{"compound": "tetragonal C2 Ca3 Hf3 Si2", "space_group": "P4̄m2, no. 115", "method": "r2SCAN", "atomic volume [Å³ per atom]": 19.4}
{"compound": "rock-salt SrSe", "space_group": "Fm-3m", "expt.": "volume 30.23 Å³/atom (diffraction)", "method": "PET-OMat-S (machine-learned potential)", "atomic volume [Å³ per atom]": 31.3}
{"compound": "orthorhombic barium lanthanum tantalum oxide Ba₂LaTaO₆", "space_group": "Pmm2, no. 25", "system": "P = 4 GPa", "method": "PBEsol", "atomic volume [Å³ per atom]": 16.6}
{"compound": "tetragonal H2 I2 K2 Sr1", "space_group": "P4/mmm, no. 123", "system": "P = 4 GPa", "method": "PET-OMAD-S+D3(BJ) (machine-learned potential)", "atomic volume [Å³ per atom]": 27.1}
{"compound": "rhombohedral calcium hafnium zirconium sulfide Ca₂HfZrS₆", "space_group": "R3, no. 146", "method": "PET-OMAD-S (machine-learned potential)", "atomic volume [Å³ per atom]": 23.0}
{"compound": "rhombohedral aluminum gallium nitride Al₄GaN₅", "space_group": "R3̄m, no. 166", "method": "PBEsol", "atomic volume [Å³ per atom]": 8.5}
{"compound": "orthorhombic PdSi", "expt.": "volume 14.65 Å³/atom (diffraction)", "method": "PET-OMat-S (machine-learned potential)", "atomic volume [Å³ per atom]": 15.1}
{"compound": "Pb3MgO4", "space_group": "P4/mmm", "method": "rVV10", "atomic volume [Å³ per atom]": 17.3}